DFT results

Experiment gives AsZr (P63/mmc) at ambient pressure a resistivity of 393 μΩ cm (powder, 300 K, four-lead). GGA-PBEsol predicts that TiP-type AsZr (pressure: 10 GPa) has a phonon resistivity ρ_ph perpendicular to c at T = 300 K of 22.51 uOhm cm, a c-axis ρ_e-ph at 300 K of 31.11 uOhm cm, a dimensionless electron–phonon coupling λ_el-ph of 0.191 and an electron mean free path at 300 K of 11.76 nm.
GGA-PBEsol gives tetragonal CNO2Y4 (space group I4/mmm) (in the unit cell of Sc4CNO2) a phonon resistivity ρ_ph perpendicular to c at T = 300 K of 12.02 uOhm cm, a c-axis ρ_e-ph at 300 K of 14.71 uOhm cm, a dimensionless electron–phonon coupling λ_el-ph of 0.302 and an electron mean free path at 300 K of 14.85 nm.